We ran PET-OMat-S (machine-learned potential) on Mg$_3$ScTe$_4$ [#65] and found that its volume is 26.7 Å³/atom.

We ran PET-MAD-S 1.6 (machine-learned potential) on Y$_4$Ag$_4$Se$_3$STe$_4$ [#6] and found that its volume is 26.9 Å³/atom.

When Ca2MnO3 [Immm] is calculated with rigid-ion Morse (force field), the volume is 12.8 Å³/atom.

When LaInCl$_6$ [#15] is calculated with MACE-MPA-0+D3(BJ) (machine-learned potential), the volume is 30.3 Å³/atom.

When PtAu8 [I4/mmm] is calculated with DFT (r2SCAN), the volume is 17.2 Å³/atom.

When Cu$_2$SiSe$_3$ [#8] is calculated with optB86b-vdW, the volume is 21.0 Å³/atom.

We ran GFN1-xTB (tight binding) on elemental silicon [#206] (uniaxial strain ε = -1.5% along [110]) and found that its volume is 20.0 Å³/atom. When unstrained Si (Ia-3) is measured, the volume is 18.26 Å³/atom (diffraction).

We ran MACE-MPA-0 (machine-learned potential) on NbGeSi₂O₈ [Pm] and found that its volume is 9.6 Å³/atom.